{"compound": "Fe4Co2PtNi", "space_group": "C2/m", "system": "+1% biaxial strain in the (001) plane", "method": "PBE", "lattice constant a [Å]": 9.014, "lattice constant b [Å]": 5.185, "lattice constant c [Å]": 4.424, "density [g/cm³]": 10.12, "mean distance to the nearest neighbour [Å]": 2.540, "shortest distance from Co to its first shell of neighbours [Å]": 2.545}
{"compound": "InGaP₂", "space_group": "P3m1", "method": "PBE", "lattice constant a [Å]": 4.042, "lattice constant c [Å]": 13.36, "density [g/cm³]": 4.333, "mean distance to the nearest neighbour [Å]": 2.450, "shortest distance from In to its first shell of neighbours [Å]": 2.522, "longest distance from In to its first shell of neighbours [Å]": 2.581}
{"compound": "WO3", "space_group": "P4/nmm", "system": "+3% uniaxial strain along [110]", "expt.": "unstrained WO3 (monoclinic, P21/c): density 7.2 g/cm³; unstrained WO3 (α (tetragonal), P4/nmm): a = 5.25, c = 3.915 Å (phase stable 720 to 900 C)", "method": "PBEsol", "remark": "doubtful", "lattice constant a [Å]": 5.438, "lattice constant c [Å]": 3.803, "density [g/cm³]": 6.847, "mean distance to the nearest neighbour [Å]": 1.908, "shortest distance from W to its first shell of neighbours [Å]": 1.894, "longest distance from W to its first shell of neighbours [Å]": 1.944}
{"compound": "MnFe₃Pt₂Ni₂", "space_group": "Pmmm", "method": "PBEsol", "lattice constant a [Å]": 3.561, "lattice constant b [Å]": 3.717, "lattice constant c [Å]": 7.479, "density [g/cm³]": 12.24, "mean distance to the nearest neighbour [Å]": 2.539}
{"compound": "InGaAsSb", "space_group": "R3m", "system": "uniaxial strain ∥ [0001]: +2%", "method": "PBEsol", "lattice constant a [Å]": 4.285, "lattice constant c [Å]": 21.78, "density [g/cm³]": 5.483, "mean distance to the nearest neighbour [Å]": 2.621, "shortest distance from In to its first shell of neighbours [Å]": 2.652, "longest distance from In to its first shell of neighbours [Å]": 2.751}
{"compound": "KAg2AsO4", "space_group": "I-42m", "system": "+3% uniaxial strain along [110]", "expt.": "unstrained KAg2AsO4 (I-42m): a = 5.903, c = 7.082 Å (293 K, diffraction)", "method": "PBE", "lattice constant a [Å]": 6.042, "lattice constant c [Å]": 7.111, "density [g/cm³]": 5.042, "mean distance to the nearest neighbour [Å]": 2.037, "shortest distance from O to its first shell of neighbours [Å]": 1.735, "longest distance from O to its first shell of neighbours [Å]": 1.743}
{"compound": "Hf2V2Si3Ge", "space_group": "Pm", "method": "r2SCAN", "lattice constant a [Å]": 5.045, "lattice constant b [Å]": 3.637, "lattice constant c [Å]": 7.106, "density [g/cm³]": 8.312, "mean distance to the nearest neighbour [Å]": 2.498, "β of the conventional cell [°]": 109.4}
{"compound": "YPd₂Si₂", "space_group": "I4/mmm", "expt.": "a = 4.128, c = 9.857 Å (powder, X-ray diffraction)", "method": "PBEsol", "lattice constant a [Å]": 4.095, "lattice constant c [Å]": 9.921, "density [g/cm³]": 7.147, "mean distance to the nearest neighbour [Å]": 2.525}